PBEsol gives TiN (titanium mononitride) a DOS at the Fermi level of 0.405 states/eV per atom and a mean carrier speed at the Fermi energy of 7.382 10⁵ m/s.
Experimentally, the (110) surface of GaP (F-43m) has an electron affinity of 3.74 eV ((110) face, photoemission ionisation energy less the band gap). PBEsol+D3(BJ) predicts that the (110) surface of zinc-blende GaP [F-43m] (5.8 Å film) has an EA of 4.96 eV.